First-principles data

ordered Sn₀.₂₅Ge₀.₇₅Te (space group Cm) by BLYP (remark: doubtful: it includes the strain energy of another functional's geometry) → formation energy per atom 0.0 eV/atom
YScInN₃ (space group I4mm) by MACE-MPA-0 (machine-learned potential) → VRH shear modulus G 93.72 GPa, isotropic Young's modulus in the Voigt–Reuss–Hill (VRH) scheme 231.3 GPa, elastic stiffness constant C11 330.6 GPa, elastic stiffness constant C12 68.33 GPa, elastic stiffness constant C13 101.4 GPa, elastic stiffness constant C33 160.9 GPa
CoNiSi₄ (space group P4/mmm) by DFT (PBEsol) → atomic volume 13 A^3/atom
t-selenium, +1.6% (101̄0) biaxial strain by PBE+D3(BJ) (remark: without LO-TO splitting) → maximum zone-center phonon frequency (no LO-TO splitting) 200 1/cm [lab value: unstrained Se (P3221): highest zone-centre phonon 237 cm⁻¹ (Raman-active A1 mode)]
Cu4InGa3O8 (space group C2/m) by revPBE (remark: doubtful) → m_h* (harmonic average over directions) 3.200 m0
Fe₂CoNi (space group P4/mmm), -1.5% strain applied along the [100] axis by rev-vdW-DF2 → magnetic moment 1.7 Bohr magnetons per atom
anatase hafnia by DFT (PBEsol) (remark: doubtful) → average nearest-neighbor distance 2.046 angstrom, unit cell dimension a 3.966 angstrom, shortest interatomic distance involving Hf 2.046 angstrom
Er₁₂Fe₂In₃ (space group I4/mmm) by DFT (PBE) → unit cell dimension a 9.586 angstrom, c 9.820 angstrom
In3GaSe3S (space group P3m1) by r2SCAN+D3(BJ) → electron effective mass 0.12 m0
BaNCTeCl (space group P21/m), -2.4% biaxial strain in the (100) plane by HSE06@PBE → calculated lowest direct bandgap 3.332 eV
vanadium(V) oxide, 2D sheet, uniaxial Δa/a_0 = +3%, with a the shortest lattice vector by r2SCAN meta-GGA → IP 9.1 eV
cubic perovskite STO by GW (G0W0@PBE) → calculated E_g 3.2 eV [lab value: band gap 3.2 eV (298 K)]
B2 rubidium chloride, +3% (111) biaxial strain by GW (G0W0@PBE) → calculated E_g 7.4 eV [lab value: unstrained RbCl (NaCl type, Fm-3m): band gap 8.2 eV]
NiFe₇N₂ (space group P4/mmm) by DFT (PBE) → magnetic moment 1.8 Bohr magnetons per atom
Ru₄RhCoAl₆ (space group P4mm) by r2SCAN meta-GGA → atomic volume 13 A^3/atom
Ca2NF (space group P-3m1) by DFT (PBE) (remark: doubtful) → m_h* (harmonic average over directions) 1.338 m0
silver lanthanum tungstate (space group C2/m), -1% (001) biaxial strain by DFT (PBEsol) → calculated E_g 2.8 eV
MnCoAlSi (space group F4̄3m) by optB88-vdW (remark: doubtful) → electronic density of states near the Fermi level (within about 0.2 eV) 0.683 states/eV per atom
MoHfCN (space group P4/mmm) by DFT (PBEsol) → atomic volume 11 A^3/atom
sperrylite (platinum diarsenide) by WC (remark: doubtful: the gap is so narrow that the bands may be crossed or inverted) → calculated lowest direct bandgap 0.868 eV
WCo2Al (space group P4/mmm) by DFT-LDA → atomic volume 12 A^3/atom
AgGaSSe (space group Pc), P1 order with 50% unlike pairs by DFT (PBE) → electron effective mass 0.08 m0
silver tantalate (space group R3̄c) by DFT (PBEsol) → atomic volume 12 A^3/atom [lab value: AgTaO3 (R3c): volume 12.10 Å³/atom (diffraction)]
SrTaNb2O6 (space group Amm2) by DFT (PBE) → formation energy per atom -2.3 eV/atom
Mg₆ZnSe₇ (space group R3̄m) by mBJ → electron effective mass 0.38 m0
Sc₃Ga₂AlN₆ (space group Cm), under an applied pressure of 4 GPa by PET-OMat-S (machine-learned potential) → atomic volume 12 A^3/atom
Sr₂BiNbO₆ (space group P4/mmm) by r2SCAN meta-GGA → formation energy per atom -2.5 eV/atom
CdSnO3 (space group R32) by r2SCAN meta-GGA (remark: without LO-TO splitting) → maximum zone-center phonon frequency (no LO-TO splitting) 641 1/cm
Ta3VO10 (space group Pm), at 2 GPa by DFT (PBEsol) → electron effective mass 0.72 m0
ordered In₀.₅Al₁.₅O₃ (space group R32), R3 atomic arrangement with 38% mixed pairs by MACE-MPA-0 (machine-learned potential) → polycrystalline shear wave velocity 4.656 km s⁻¹, Debye temperature from elastic constants 722.8 K
AgCuS (space group Pnma) by DFT (PBE) → d_max from Cu to its first coordination shell 2.335 angstrom
lanthanum hexaboride (space group Pm3̄m), -1% (111) biaxial strain by r2SCAN meta-GGA → unit cell dimension a 4.135 angstrom, D_calc 4.787 g/cm3, average nearest-neighbor distance 1.848 angstrom, shortest La–neighbor distance in the first coordination shell 3.022 angstrom, d_max from La to its first coordination shell 3.075 angstrom, ε_⊥ (normal to the (111) plane) 0.741 % [lab value: unstrained LaB6 (D2_1 (CaB6 type), Pm-3m): a = 4.15 Å; unstrained LaB6 (cubic, CsCl type, Pm-3m): density 4.72 g/cm³]